Simulation summary

The (011) surface of Ca4ScGaAl2O10 (space group P21/c) was studied in r2SCAN, where its surface energy σ equals 1.4 J/m^2. Measurements on Bi4 Cu4 S9 (Pnma) find a volume of 21.58 Å³/atom (diffraction). Within r2SCAN, orthorhombic Bi4 Cu4 S9 (space group Pnma) is found to have a volume per atom of 21 Å³ per atom.